With DFT-PBEsol, we obtain for ferroelectric NaNO$_2$ (-0.8% strain applied along the [001] axis) a volume of 13.2 Å³/atom. In the lab, unstrained NaNO2 (Imm2) shows a volume of 13.83 Å³/atom (diffraction).

Calculations on Na3As-type Rb$_3$As (#194) (+1% (0001) biaxial strain) with DFT-PBE (remark: doubtful) yield a density of states within about 0.2 eV of the Fermi level of 0.097 states/eV per atom.

With revPBE, we obtain for hexagonal MoN (#186) (remark: doubtful) a density of states within about 0.2 eV of the Fermi level of 0.763 states/eV per atom and a mean Fermi velocity of 3.565 10⁵ m/s.

Calculations on InN (P-6m2) with DFT-PBE yield a volume of 13.6 Å³/atom. In the lab, InN (P63mc) shows a volume of 15.39 Å³/atom (diffraction).

Calculations on BaSrHf2O6 (P4/mmm, tetragonal) (-2.4% axial strain in the [110] direction) with PET-OMat-S (machine-learned potential) yield an energy relative to the unstrained cell of 4.046 meV/atom and a uniaxial stress, positive in tension of -5.278 GPa.

With PET-MAD-S 1.6 (machine-learned potential), we obtain for WC-type WN (+2.4% (0001) biaxial strain) a volume of 10.4 Å³/atom. When unstrained WN (P-6m2) is measured, the volume is 10.23 Å³/atom (diffraction).

Calculations on SnSiO4 (P-6m2) with DFT (r2SCAN) yield a volume of 22.3 Å³/atom.

Calculations on monoclinic Zn$_2$GeSiN$_4$ (#7) (+0.75% (001) biaxial strain) with DFT-PBEsol yield a lattice constant a of 5.148 Å, a lattice constant b of 5.382 Å, a lattice constant c of 8.120 Å, a density of 5.478 g/cm³, a mean distance to the nearest neighbour of 1.836 Å and a shortest distance from Ge to its first shell of neighbours of 1.852 Å.